cubic K3Bi (space group Fm-3m), at 1.5 GPa / GGA-PBEsol / atomic volume 35.6 Å^3/atom; vs observed: K3Bi (P63/mmc) at ambient pressure: volume = 45.17 Å³/atom (diffraction)
rock-salt CsBr (space group Fm-3m) / GGA-PBEsol / atomic volume 46.7 Å^3/atom
strontium calcium nitride Sr2CaN2 (space group I4/mmm) / MACE-MPA-0 (machine-learned potential) / atomic volume 22.1 Å^3/atom
niobium iron antimonide NbFeSb (space group F-43m) / GGA-PBEsol / atomic volume 17.0 Å^3/atom